Simulation summary

CdI2-type SiS2, sheet, 3 layers by DFT (LDA) → electron effective mass 0.26 m_e
tetragonal IrRh8 [I4/mmm, no. 139] by DFT-PBEsol → elastic constant C33 492.1 GPa, elastic constant C44 220.2 GPa, Poisson's ratio (Hill average) 0.250, longitudinal speed of sound in a polycrystal 6.313 km/s, transverse speed of sound in a polycrystal 3.643 km/s, elastic Debye temperature 504.9 K
Zn3TaNb2F18 [Immm] by DFT-PBEsol (remark: doubtful: the average over energy may be far from the value at the Fermi level itself, and can even change the other way) → density of states within about 0.4 eV of the Fermi level 1.012 states/eV per atom
rhombohedral Pb4CdSTe4 [R-3m, no. 166], (11-20) slab, 6.6 Å film by DFT-r2SCAN → electron affinity 4.3 eV
Li3ZnSc8Ni4 [I4/mmm] by DFT-PBEsol → formation energy -0.2 eV/atom
hexagonal SrAuAs [P-6m2, no. 187], copper dopant on a gold site (site 2 of 2), 1 in 12 by r²SCAN+SOC (remark: doubtful: it includes the strain energy of another functional's geometry) → substitution energy 0.4 eV
tetragonal RuPtNiAl3 [P4mm, no. 99], lead dopant on a platinum site, 1 in 4 by DFT-PBEsol → substitution energy 4.4 eV
Nb3Ir4Zn [P4/mmm], Ni substituting for Ir (next to 4 Ir and 8 Nb), 1 in 16 by DFT-r2SCAN → lattice constant a 2.875 Å, lattice constant c 14.73 Å, mean distance from the doped site to its 12 nearest neighbours 2.817 Å, change in volume per atom -0.562 %
SrLaCoH6 [F-43m] by rMS-RPBEl → density of states within about 0.2 eV of the Fermi level 0.049 states/eV per atom, spin polarisation near the Fermi level -4.68 %, largest spin moment on one atom 1.258 μB
monoclinic La2MnNiO6 by DFT-HSE06 → calculated band gap 2.9 eV [experiment: optical gap 1.42 eV (assuming direct allowed transitions, at an unstated temperature, from a Tauc plot of absorption, on a polycrystal)]
cubic MgLaScIn [F-43m, no. 216], neutral oxygen interstitial, 32-atom cell by v2-sregTM → density of states within about 0.4 eV of the Fermi level 0.713 states/eV per atom
rhombohedral LaNiO3 [R-3c, no. 167], vanadium dopant on a nickel site, 25% V by DFT-PBEsol → density of states within about 0.4 eV of the Fermi level 0.289 states/eV per atom, spin polarisation near the Fermi level -20.73 %, net spin moment of the cell 2.736 μB, largest spin moment on one atom 1.154 μB
tetragonal WPtAu [P4/nmm, no. 129], (100) slab, 9.7 Å film by vdW-DF3-opt2 → density of states within about 0.2 eV of the Fermi level 0.573 states/eV per atom
tetragonal HfZrAuAg [P4mm, no. 99], neutral gold antisite on the zirconium site, 32-atom cell, from the pure elements by SevenNet-0 (machine-learned potential) → formation energy 0.4 eV
tetragonal Li2O [P42/mnm, no. 136], (110) slab, 9.1 Å film by DFT-HSE06 → calculated smallest direct gap 3.244 eV
ZrTiFe2Ir2Ga2 [P-4m2] by DFT-HSE06 → volume 14 Å³/atom
trigonal NbW3Se7Te [P3m1, no. 156], neutral selenium-site vacancy (site 3 of 7), 48-atom cell, from the pure elements by DFT-HSE06 (remark: doubtful: it includes the strain energy of another functional's geometry) → formation energy 3.6 eV
orthorhombic BaLaAuTe3 [Cmcm, no. 63], neutral lanthanum antisite on the gold site, 36-atom cell by PBEsol+D3 (remark: doubtful: the moment doesn't fit the electron count, so bands are partly filled on this k-mesh) → net spin moment of the cell 1.321 μB, largest spin moment on one atom 0.476 μB
LaZnAl [Imm2], neutral La vacancy (site 1 of 2), 24-atom cell by DFT-r2SCAN (remark: doubtful: the average over energy may be far from the value at the Fermi level itself, and can even change the other way) → density of states within about 0.4 eV of the Fermi level 0.492 states/eV per atom
tetragonal MgNiAu6 [P4/mmm, no. 123] by DFT-PBEsol → lattice constant a 5.666 Å, lattice constant c 4.018 Å
Sc2Cu2Sn [P4/mbm], (100) surface, 10.6 Å film by DFT (LDA) (remark: doubtful: it includes the strain energy of another functional's geometry) → surface energy 1.7 J/m2
CuPt-ordered InGaSb2 [R3m], neutral Li interstitial, 28-atom cell, from the pure elements by DFT-r2SCAN → formation energy -0.1 eV
Al2B5N5As2 [R3m] by DFT-HSE06 (remark: doubtful: it includes the strain energy of another functional's geometry) → formation energy -0.4 eV/atom
cubic ScNi4Au [F-43m, no. 216], neutral scandium-site vacancy, 24-atom cell, from the pure elements by DFT-r2SCAN → formation energy 5.2 eV